When C15 LaRh₂ in Fd-3m is calculated with hybrid DFT (HSE06), the lattice constant a is 7.619 Å. In the lab, LaRh2 (Fd-3m) shows a = 7.64 Å (C15 Cu2Mg type).
We ran vdW-DF3-opt2 on CInTi₂ MAX phase and found that its lattice constant a is 3.124 Å and its lattice constant c is 14.060 Å. Experiment gives it a = 3.13, c = 14.06 Å (MAX phase).
We ran r²SCAN+D3 on K3Ta2AsSe11 in Cc and found that its lattice constant a is 14.898 Å, its lattice constant b is 12.869 Å, its lattice constant c is 9.942 Å and its cell angle β is 100.67 degrees.
When δ-AsNaSe₂ is calculated with rev-vdW-DF2, the lattice constant a is 5.827 Å, the lattice constant b is 24.171 Å and the lattice constant c is 11.836 Å. When AsNaSe2 (Pbca) is measured, a = 5.83, b = 24.27, c = 11.82 Å (diffraction, on the paper's own axes).
When vanadium (V) in Im-3m is calculated with SCAN, the lattice constant a is 2.974 Å. Experimentally, it has a = 3.02 Å (cubic).
We ran DFT-LDA on monazite-type strontium chromate and found that its lattice constant a is 6.572 Å, its lattice constant b is 7.244 Å, its lattice constant c is 8.404 Å and its cell angle β is 126.60 degrees. In experiments on it, a = 7.065, b = 7.376, c = 6.741 Å (monazite-type, P21/n setting, powder XRD, on the paper's own axes).
When O₁₁Pr₂Te₄ in C2/c is calculated with DFT (r2SCAN), the lattice constant a is 12.738 Å, the lattice constant b is 5.273 Å, the lattice constant c is 16.467 Å and the cell angle β is 105.35 degrees.
When cementite (Fe3C) in Pnma is calculated with vdW-DF-cx, the lattice constant a is 4.969 Å, the lattice constant b is 6.666 Å and the lattice constant c is 4.408 Å. In experiments on it, a = 5.084, b = 6.745, c = 4.514 Å (160 K, diffraction, on the paper's own axes).
When β-NbPt₃ is calculated with AM05, the lattice constant a is 4.860 Å, the lattice constant b is 5.527 Å, the lattice constant c is 9.261 Å and the cell angle β is 100.68 degrees. As measured, it has b = 5.537 Å (on the paper's own axes).
When potassium tetracyanomercurate (K₂Hg(CN)₄) in Fd-3m is calculated with PBE+D3, the lattice constant a is 12.836 Å. In the lab, it shows a = 12.79 Å (H1_1 (spinel type), diffraction).
We ran LAK on Ni3P in I-4 and found that its lattice constant a is 8.977 Å and its lattice constant c is 4.387 Å. In the lab, it shows a = 8.954, c = 4.386 Å (tI32).
We ran r²SCAN0 on indium(III) telluride (In₂Te₃) in Imm2 and found that its lattice constant a is 4.394 Å, its lattice constant b is 13.274 Å and its lattice constant c is 6.312 Å.
When NdB4 in P4/mbm is calculated with DFT (r2SCAN), the lattice constant a is 7.239 Å and the lattice constant c is 4.120 Å. In experiments on NdB4 (P4/mbm), a = 7.217, c = 4.102 Å (tetragonal).
When double perovskite Ba₂CoO₆W is calculated with r²SCAN+U, the lattice constant a is 8.125 Å. As measured, Ba2CoO6W (Fm-3m) has a = 8.106 Å (cubic double perovskite, rock-salt ordered, 300 K, neutron powder diffraction).
When MgCu2-type Zn₂Zr is calculated with MS2, the lattice constant a is 7.294 Å. In the lab, it shows a = 7.396 Å (C15 Cu2Mg type).
When monoclinic gallium telluride is calculated with r²SCAN+D3, the lattice constant a is 17.629 Å, the lattice constant b is 4.083 Å, the lattice constant c is 10.552 Å and the cell angle β is 105.40 degrees. Experimentally, GaTe (C2/m) has a = 17.404, b = 4.077, c = 10.456 Å (on the paper's own axes).
When chalcopyrite manganese germanium diarsenide is calculated with hybrid DFT (HSE06), the lattice constant a is 5.878 Å and the lattice constant c is 11.104 Å.
We ran MS2 on α-BeCl2 in Ibam and found that its lattice constant a is 5.636 Å, its lattice constant b is 10.326 Å and its lattice constant c is 5.233 Å. Experiment gives it a = 5.285, b = 9.807, c = 5.227 Å (diffraction, on the paper's own axes).
When orthorhombic lithium borohydride is calculated with DFT (r2SCAN), the lattice constant a is 7.189 Å, the lattice constant b is 4.369 Å and the lattice constant c is 6.548 Å.
When Ru₂SiV in Fm-3m is calculated with DFT (r2SCAN), the lattice constant a is 5.896 Å.
When K2B4O7 in P-1 is calculated with r²SCAN+D4, the lattice constant a is 6.480 Å, the lattice constant b is 9.532 Å, the lattice constant c is 10.364 Å, the cell angle α is 89.46 degrees, the cell angle β is 77.25 degrees and the cell angle γ is 78.76 degrees.
When double perovskite barium magnesium tungstate is calculated with BLYP, the lattice constant a is 8.267 Å. In the lab, it shows a = 8.112 Å (diffraction).
We ran BEEF-vdW on Sr2CaWO6 in P21/c and found that its lattice constant a is 5.825 Å, its lattice constant b is 5.947 Å, its lattice constant c is 10.148 Å and its cell angle β is 125.23 degrees. Experiment gives it a = 5.77, b = 5.854 Å (powder X-ray diffraction, on the paper's own axes).
We ran DFT (PBEsol) on cesium (Cs) in Fm-3m and found that its lattice constant a is 7.584 Å.
We ran DFT (r2SCAN) on cobalt diphosphide (CoP₂) in P2₁/c and found that its lattice constant a is 5.516 Å, its lattice constant b is 5.522 Å, its lattice constant c is 5.583 Å and its cell angle β is 114.32 degrees. Measurements on it find a = 5.55, b = 5.54, c = 5.61 Å (powder, on the paper's own axes).
When α-strontium metatantalate is calculated with optB86b-vdW, the lattice constant a is 11.061 Å, the lattice constant b is 7.651 Å and the lattice constant c is 5.620 Å. When SrTa2O6 (Pnma) is measured, a = 11.013, b = 7.632, c = 5.621 Å (diffraction, on the paper's own axes).
We ran rev-vdW-DF2 on chalcopyrite AgFeSe₂ and found that its lattice constant a is 5.879 Å and its lattice constant c is 10.880 Å.
We ran optB86b-vdW on spinel ZnGa2O4 in Fd-3m and found that its lattice constant a is 8.395 Å. Experiment gives it a = 8.335 Å (cubic spinel, powder, x-ray diffraction).
We ran RPBE on FeO₄V₂ in Fd-3m and found that its lattice constant a is 8.496 Å. Experiment gives it a = 8.454 Å (cubic spinel, 298 K).
We ran r²SCANh on YAg2 in I4/mmm and found that its lattice constant a is 3.720 Å and its lattice constant c is 9.197 Å. In the lab, it shows a = 3.701, c = 9.201 Å (MoSi2 type).
When Ag₂I₄MoO₁₄ in C2/c is calculated with r²SCAN+D3, the lattice constant a is 12.491 Å, the lattice constant b is 5.643 Å, the lattice constant c is 17.391 Å and the cell angle β is 99.33 degrees.
We ran r²SCANh on Au₃Tm in Pmmn and found that its lattice constant a is 4.947 Å, its lattice constant b is 6.129 Å and its lattice constant c is 5.040 Å. When Au3Tm (Pmmn) is measured, a = 5.068, b = 6.03, c = 4.93 Å (diffraction, on the paper's own axes).